According to WC, TaNbCo6 (space group P4/mmm) (+1.5% uniaxial strain along [001]) has a calculated band gap of 0.00 eV.
According to WC, orthorhombic TiIrO$_4$ (space group Cmmm) has a calculated band gap of 0.00 eV.
According to B3LYP, zinc-blende BP (space group F-43m) (biaxially strained by -3% in the (001) plane) has a calculated band gap of 2.29 eV. As measured, unstrained BP (F-43m) has a band gap of 2.1 eV.
According to PBEsol, an isolated sheet of ZrS$_2$ has a calculated band gap of 1.03 eV.